DFT results

| Formula | Symmetry | Case | Functional | Calculated VBM–CBM gap [eV] | lab value |
|---|---|---|---|---|---|
| wurtzite InP | P63mc | +2% biaxial strain in the (0001) plane | GW (G0W0 from PBE) | 1.18 | InP (P63mc): band gap = 1.42 eV (nanostructure, 300 K, photoluminescence) |
| orthorhombic barium titanium oxide | - | - | HSE06 hybrid DFT | 3.60 | BaTiO3 (P4mm): band gap = 3.1 eV (bulk) |
| Al₅Ti₃ | Pmmm, no. 47 | +1.5% (001) biaxial strain | r2SCAN meta-GGA | 0.00 | - |
| Al₂AsO₈P | P222, no. 16 | -2.4% biaxial strain in (100), no Poisson relaxation | PBE+D3(BJ) | 3.59 | - |
| AgNa₃O | Pm-3m, no. 221 | -2.4% biaxial strain in (001), no Poisson relaxation | DFT (PBEsol) | 0.24 | - |
| Ge₄Si₂Ta₃ | C222, no. 21 | - | DFT (PBEsol) | 0.00 | - |
| CNa₂SeZn₂ | P4mm, no. 99 | +1.2% strain applied along the [001] axis | RPBE+D3 | 0.62 | - |
| lanthanum yttrium oxide (LaYO₃) | P3m1, no. 156 | - | DFT-LDA | 3.85 | - |
| WMoSe3Te | P3m1 | - | HSE06@PBE | 1.19 | - |
| CuAu-ordered Al₀.₅Ga₀.₅N | - | -1% (001) biaxial strain | PBEsol+D3 | 2.95 | - |
| YSc2InN4 | I-4m2 | -3% uniaxial strain along [001] | PBE0 | 2.46 | - |
| PbCdSeTe | R3m | - | r2SCAN meta-GGA | 0.36 | - |
| In2GaAlS6 | P-6m2 | - | HSE06@PBE | 1.01 | - |
| Mg₄PbSe₅ | Imm2, no. 44 | lattice fixed to that of PbCd₄Se₅ | vdW-DF2 | 1.74 | - |
| ordered Hf₀.₄Ti₀.₆O₂ | R-3m, no. 166 | lattice fixed to that of Hf₂Zr₃O₁₀ | r2SCAN+rVV10 | 1.67 | - |
| wurtzite zinc(II) selenide | P6₃mc, no. 186 | - | DFT (PBEsol) | 1.29 | band gap = 2.8 eV (wurtzite, 300 K, direct) |